Q: What does PET-OMat-S (machine-learned potential) give for Ga3Al2N2Sb3 (Cm, monoclinic)?
A: The frequency of the lowest Γ-point optical mode (negative values denote imaginary frequencies) is 48.22 1/cm.

Task: estimate the PBE+D3(BJ) result for rock-salt BaTe (Fm-3m, cubic) (under uniaxial strain of -1.5% in the [111] direction).
Answer: calculated electronic band gap 1.5 eV

Q: What does WC give for YSc2In3N6 (yttrium scandium indium nitride) (C2/m, monoclinic) (+1.6% [010] uniaxial strain, lateral dimensions fixed) (remark: doubtful: the gap is so narrow that the bands may be crossed or inverted)?
A: The calculated electronic band gap is 0.1 eV.

Q: What does PET-OMAD-S (machine-learned potential) give for In6Te7 (indium telluride) (P21/m, monoclinic)?
A: The E_form is -0.3 eV per atom.

Q: What does RPBE give for K2OsCl5Br (I4mm)?
A: The average DOS within approximately ±0.2 eV of the Fermi level is 0.685 states/eV per atom, the spin polarization P close to the Fermi level is -100 % and the highest spin magnetic moment among all atomic sites is 1.443 μB.

Q: What does GFN1-xTB (tight binding) give for Ge5C7 (P3m1, trigonal) (at 4 GPa)?
A: The average DOS within approximately ±0.4 eV of the Fermi level is 0.180 states/eV per atom.

Q: What does WC give for NiAs2O6 (P-31m, trigonal)?
A: The highest spin magnetic moment among all atomic sites is 1.614 μB.
When NiAs2O6 (P-31m) is measured, the ordered moment is 2.11 μB (for Ni, neutron powder diffraction).

Q: What does PET-MAD-S 1.6 (machine-learned potential) give for ScGa3Al2N6 (scandium gallium aluminum nitride) (P3m1, trigonal)?
A: The E_form is -1.2 eV per atom.

Q: What does DFT-PBE give for SmCo4B4 (samarium cobalt boride) (P42/n, tetragonal)?
A: The E_form is -0.5 eV per atom.

Task: estimate the DFT-PBEsol result for GaAlAs2 (gallium aluminum arsenide) (P3m1, trigonal) (remark: doubtful).
Answer: static εr 14

Task: estimate the DFT-PBEsol result for TiAl intermetallic (P4/nmm, tetragonal).
Answer: average DOS within approximately ±0.2 eV of the Fermi level 0.924 states/eV per atom and average electron speed at the Fermi level 2.663 10⁵ m/s

Task: estimate the DFT-PBE result for HfPtSn intermetallic (F-43m, cubic).
Answer: frequency of the lowest Γ-point optical mode (negative values denote imaginary frequencies) 146.4 1/cm, average high-frequency dielectric constant 16.60, direction-averaged n(0) 4.075 and birefringence Δn (ne − no) 0.000

Q: What does PBE+U give for Eu2PtNi4B3 (europium platinum nickel boride) (P4/mbm, tetragonal)?
A: The a-axis length is 8.589 angstrom and the unit cell dimension c is 4.179 angstrom.

Task: estimate the DFT-r2SCAN result for H2Hg2SiO5 (Imm2, orthorhombic).
Answer: me* 0.36 mₑ

Task: estimate the PET-OMat-S (machine-learned potential) result for Cd2Zn2S3Te (P3m1, trigonal).
Answer: E_form -0.6 eV per atom

Q: What does MACE-MPA-0 (machine-learned potential) give for Cu2CaSnSe4 (copper calcium tin selenide) (I-42m, tetragonal)?
A: The average volume per atom is 26 Å³ per atom.